We ran PBE on Ba1 C1 Hg2 Te1 in P3m1 and found that its D$_{calc}$ is 8.169 g/cm3, its average distance from each atom to its closest neighbor is 2.658 angstrom, its lattice parameter a is 4.469 angstrom, its c-axis lattice parameter is 7.971 angstrom and its average first-shell bond length around the Hg site is 2.517 angstrom.
When face-centered cubic Sb is calculated with PBEsol, the D$_{calc}$ is 7.722 g/cm3, the average distance from each atom to its closest neighbor is 3.333 angstrom, the lattice parameter a is 4.714 angstrom and the mean bond length between the Sb site and its 12 nearest neighbours is 3.333 angstrom. As measured, it has a = 4.61 Å (diffraction). As measured, Sb (R-3m) has a density of 6.62 g/cm³ (as-cast).
When ordered Ta$_{0.5}$Nb$_{0.5}$Al$_3$ in C2/m (ordered C2/m structure with 83% unlike-atom pairs) is calculated with PBEsol, the D$_{calc}$ is 5.803 g/cm3, the average distance from each atom to its closest neighbor is 2.702 angstrom, the lattice parameter a is 9.347 angstrom, the b-axis length is 11.47 angstrom, the c-axis lattice parameter is 7.650 angstrom and the β (conventional cell) is 114.2 °.
When N2 W1 Zr1 in P$\bar{6}$m2 is calculated with PBEsol, the D$_{calc}$ is 10.01 g/cm3, the average distance from each atom to its closest neighbor is 2.104 angstrom, the lattice parameter a is 3.644 angstrom, the c-axis lattice parameter is 4.372 angstrom and the mean bond length between the Zr site and its 4 nearest neighbours is 2.124 angstrom.
We ran rVV10 on Sn3BrI5 in P3m1 and found that its D$_{calc}$ is 4.892 g/cm3, its average distance from each atom to its closest neighbor is 3.191 angstrom, its lattice parameter a is 4.509 angstrom, its c-axis lattice parameter is 20.64 angstrom and its mean bond length between the Sn site and its 6 nearest neighbours is 3.201 angstrom.
When ordered Sn$_{0.5}$Si$_{0.5}$Pb$_2$ in P3m1 is calculated with PBE, the D$_{calc}$ is 7.127 g/cm3, the average distance from each atom to its closest neighbor is 2.851 angstrom, the lattice parameter a is 4.706 angstrom, the c-axis lattice parameter is 23.71 angstrom and the mean bond length between the Pb site and its 4 nearest neighbours is 2.952 angstrom.
When ordered Ga$_{0.6}$Al$_{0.4}$Sb$_{0.2}$As$_{0.8}$ in R3m is calculated with PBE, the D$_{calc}$ is 4.566 g/cm3, the average distance from each atom to its closest neighbor is 2.502 angstrom, the lattice parameter a is 4.129 angstrom, the c-axis lattice parameter is 50.59 angstrom and the mean bond length between the Sb site and its 4 nearest neighbours is 2.617 angstrom.
We ran PBE on N2 V1 Zr1 in P$\bar{6}$m2 and found that its D$_{calc}$ is 5.703 g/cm3, its average distance from each atom to its closest neighbor is 2.091 angstrom, its lattice parameter a is 3.622 angstrom, its c-axis lattice parameter is 4.361 angstrom and its mean bond length between the Zr site and its 4 nearest neighbours is 2.114 angstrom.